{"formula": "CaHfN₂ (calcium hafnium nitride)", "sg": "I-42d", "xc": "DFT-r2SCAN", "volume [Å³/atom]": 16.4}
{"formula": "SrSnO3", "sg": "Imma", "case": "+2.25% shear strain between [010] and [100]", "xc": "EV93", "mean electronic relative permittivity": 4.091, "long-wavelength refractive index (mean over directions)": 2.023}
{"formula": "BaInSiF", "sg": "P4/nmm", "xc": "DFT-PBEsol", "density of states within about 0.2 eV of the Fermi level [states/eV per atom]": 0.119, "shear modulus (Hill average) [GPa]": 20.50, "Young's modulus (Hill average) [GPa]": 53.59, "elastic constant C11 [GPa]": 88.53, "elastic constant C12 [GPa]": 41.68, "elastic constant C13 [GPa]": 29.58}
{"formula": "Zn-Ni-Ga compound ZnNi₂Ga", "sg": "P4/mmm", "xc": "DFT-PBEsol", "volume [Å³/atom]": 11.7}
{"formula": "Ag-Sn compound Ag₅Sn", "sg": "R32", "case": "under biaxial strain of +3.6% in the (10-10) plane", "xc": "HSE12s", "energy relative to the unstrained cell [meV/atom]": 10.25, "mean in-plane stress, positive in tension [GPa]": 3.235}
{"formula": "SrHfO₃ (strontium hafnium oxide)", "sg": "Cmcm", "case": "ε_biax = +3% in the (001) plane, all other strains zero", "xc": "DFT-PBEsol", "energy relative to the unstrained cell [meV/atom]": 23.41, "mean in-plane stress, positive in tension [GPa]": 8.753}
{"formula": "L12 Fe3Pt", "sg": "Pm-3m", "case": "+1.2% biaxial strain in the (110) plane", "xc": "DFT-PBEsol", "lowest optical phonon at the zone centre (negative if imaginary) [cm⁻¹]": 135.6}
{"formula": "CdHgS₂ (cadmium mercury sulfide)", "sg": "C2", "xc": "DFT-PBEsol", "volume [Å³/atom]": 21.9}
{"formula": "SiGe", "sg": "R-3m", "xc": "DFT-PBEsol", "volume [Å³/atom]": 21.3}
{"formula": "SrLaPt₂Sb₂ (strontium lanthanum platinum antimonide)", "sg": "P-3m1", "xc": "HSE12s", "volume [Å³/atom]": 26.3}
{"formula": "W₂TiMoTe₈ (tungsten titanium molybdenum telluride)", "sg": "P-6m2", "case": "uniaxially strained by -1.5% along [11-20]", "xc": "r2SCAN+rVV10", "remark": "without LO-TO splitting", "top optical phonon [cm-1]": 296}
{"formula": "Ag₂B₂SeTe₃", "sg": "C2", "xc": "DFT-r2SCAN", "remark": "without LO-TO splitting", "top optical phonon [cm-1]": 546}
{"formula": "CsPbCO₃F", "sg": "P-6m2", "case": "under biaxial strain of +1.5% in the (0001) plane", "xc": "DFT-PBEsol", "remark": "without LO-TO splitting", "top optical phonon [cm-1]": 1403, "measured": "unstrained CsPbCO3F (P-6m2): highest zone-centre phonon = 1407 cm⁻¹ (vibrational spectroscopy)"}
{"formula": "As₃PO₄F₄", "sg": "P1", "xc": "HSE06+D3(BJ)", "energy of formation [eV/atom]": -1.72}
{"formula": "KPO₃", "sg": "R3m", "xc": "DFT-PBEsol", "lowest optical phonon at the zone centre (negative if imaginary) [cm⁻¹]": -35.27}
{"formula": "Ga₂C (gallium carbide)", "sg": "P-3m1", "xc": "DFT-r2SCAN", "density of states within about 0.2 eV of the Fermi level [states/eV per atom]": 0.172, "mean Fermi velocity [10⁵ m/s]": 9.523, "Drude plasma energy (mean over directions) [eV]": 6.242, "Drude plasma energy (in the basal plane) [eV]": 6.130, "Drude plasma energy (along c) [eV]": 6.459, "resistivity times mean free path, ρλ (mean over directions) [10⁻¹⁶ Ω m²]": 14.74}
{"formula": "Mg-La-Y compound Mg₂LaY₃", "sg": "P4/mmm", "xc": "DFT-HSE06", "density of states within about 0.4 eV of the Fermi level [states/eV per atom]": 1.014, "energy of mixing from MgLa2 and MgY2 in the P4/mmm structure [meV/atom]": 5.459}
{"formula": "LiGaSSe", "sg": "I2₁2₁2₁", "xc": "PET-OMAD-S+D3(BJ) (machine-learned potential)", "volume [Å³/atom]": 20.4}
{"formula": "LiPbBr3", "sg": "P21/m", "xc": "DFT-r2SCAN", "energy of formation [eV/atom]": -1.43}
{"formula": "Ca-Rh-Ag compound CaRhAg", "sg": "Imma", "xc": "DFT-r2SCAN", "volume [Å³/atom]": 19.3}
{"formula": "InAlPSb", "sg": "R3m", "case": "with the lattice vectors of InAlAsSb", "xc": "DFT-PBEsol", "remark": "without LO-TO splitting", "top optical phonon [cm-1]": 323}
{"formula": "CoSnSi (cobalt tin silicide)", "sg": "F-43m", "case": "with the lattice vectors of CoAlSi", "xc": "DFT (LDA)", "net moment [μB/atom]": 0.00}
{"formula": "Ca₄AsSeSCl", "sg": "I-4m2", "case": "uniaxially strained by +1% along [100]", "xc": "DFT (LDA)", "volume [Å³/atom]": 23.9}
{"formula": "La₆Sb₂Bi₃As", "sg": "C2", "xc": "PET-OMat-S (machine-learned potential)", "shear modulus (Hill average) [GPa]": 26.03, "Young's modulus (Hill average) [GPa]": 66.40, "highest zone-centre vibration of the computed cell [cm⁻¹]": 135.8, "energy of mixing from La3SbAs2 and La3SbBi2 in the Immm structure [meV/atom]": 9.082, "Poisson's ratio (Hill average)": 0.275, "longitudinal speed of sound in a polycrystal [km/s]": 3.458}